Calculated properties

Within CAM-B3LYP, ordered GaAs0.5Sb0.5 (Cm) (-3% [100] uniaxial strain) is found to have a theoretical direct gap E_g,dir of 2.979 eV. Experimentally, unstrained GaAs0.5Sb0.5 (alloy, F-43m) has a band gap of 0.81 eV.

Within evGW@r2SCAN, Mo2Se3Te (P-6m2) is found to have a theoretical direct gap E_g,dir of 1.150 eV. Measurements on Mo2Se3Te (alloy, P63/mmc) find an optical gap of 1.42 eV (1 layer, photoluminescence peak).